DFT results

| Crystal | Symmetry | experiment | Functional | Modulus of rigidity (G) [GPa] | Elastic modulus [GPa] | Poisson ratio | ρ_calc [g/cm3] | Bulk modulus [GPa] | Ranganathan–Ostoja-Starzewski anisotropy index |
|---|---|---|---|---|---|---|---|---|---|
| SrSnS₃ | No. 62 | - | r2SCAN | 29.7 | 75.8 | 0.28 | 4.37 | 55.3 | 0.78 |
| K3InP2 | Ibam | density = 2.58 g/cm³ (orthorhombic, X-ray density) | r2SCAN+rVV10 | 11.4 | 28.9 | 0.27 | 2.64 | 20.3 | 0.47 |
| Sr₃CrN₃ | No. 176 | - | r2SCAN | 33.3 | 82.7 | 0.24 | 4.33 | 50.2 | 0.26 |
| Rb4PtSi2O7 | P-1 | - | r2SCAN | 16.6 | 43.4 | 0.31 | 4.41 | 35.2 | 1.2 |
| PdAu₃Zn | No. 2 | - | r2SCAN | 20.2 | 58.0 | 0.44 | 15.6 | 151 | 4.5 |
| NbNi₉Sn₂ | No. 123 | - | r2SCAN | 90.1 | 235 | 0.30 | 9.60 | 198 | 0.30 |
| SrPdZnSi₂ | No. 119 | - | r2SCAN | 53.4 | 134 | 0.26 | 5.67 | 91.7 | 0.19 |
| Y₆PdSe₂S₃ | No. 12 | - | r2SCAN | 44.6 | 114 | 0.27 | 5.46 | 84.1 | 1.1 |
| Zr₁₀AlSnSb₄ | No. 97 | - | r2SCAN | 58.3 | 150 | 0.29 | 7.32 | 116 | 0.45 |
| RuAl₆Ge₂ | No. 189 | - | r2SCAN | 45.2 | 117 | 0.30 | 4.59 | 94.7 | 0.10 |
| Ca₂MnVO₇ | No. 8 | - | r2SCAN+U | 30.6 | 81.3 | 0.33 | 3.10 | 77.5 | 1.6 |
| Y₆Bi₃SbAs₂ | No. 12 | - | r2SCAN+rVV10 | 42.8 | 106 | 0.24 | 6.95 | 68.1 | 0.93 |
| Cu2ZrF8 | I222 | - | r2SCAN | 24.9 | 61.4 | 0.23 | 4.44 | 17.7 | 6.7 |
| YNiGe | Pnma | - | r2SCAN | 63.4 | 160 | 0.26 | 6.91 | 111 | 0.23 |
| ZnIn₃AsTe₄ | No. 1 | - | r2SCAN+rVV10 | 19.3 | 48.9 | 0.27 | 5.70 | 35.0 | 0.85 |
| La₂Cu₃ZnGa₄ | No. 115 | - | r2SCAN | 45.8 | 117 | 0.28 | 7.26 | 90.5 | 0.66 |
| Nb₂PtSe₄S₂ | No. 12 | - | r2SCAN+rVV10 | 23.6 | 59.6 | 0.26 | 6.54 | 32.0 | 3.4 |
| Y₂PdSb₂ | No. 186 | - | r2SCAN+rVV10 | 41.7 | 107 | 0.28 | 6.95 | 79.5 | 0.33 |
| ScTiV₂O₆ | No. 146 | - | r2SCAN+U | 79.5 | 211 | 0.33 | 4.52 | 202 | 0.01 |
| MoO₂Cl₂·H₂O | No. 31 | - | r2SCAN+rVV10 | 14.4 | 36.2 | 0.26 | 3.00 | 22.6 | 0.91 |
| In₂SnSe₅ | No. 1 | - | r2SCAN+rVV10 | 10.5 | 26.5 | 0.26 | 4.83 | 15.5 | 2.6 |
| β-gallium(III) selenide | No. 9 | bulk modulus = 51 GPa (powder, high-pressure X-ray diffraction); Ga2Se3 (F-43m): Young's modulus = 60.5 GPa (Berkovich nanoindentation) | r2SCAN | 23.2 | 56.9 | 0.23 | 4.95 | 34.2 | 0.92 |
| Sc₃Rh₄Si₄ | No. 71 | - | r2SCAN | 79.5 | 206 | 0.30 | 6.40 | 170 | 0.25 |
| Ag₅Sn | No. 12 | - | r2SCAN | 22.8 | 63.3 | 0.39 | 9.98 | 94.1 | 2.6 |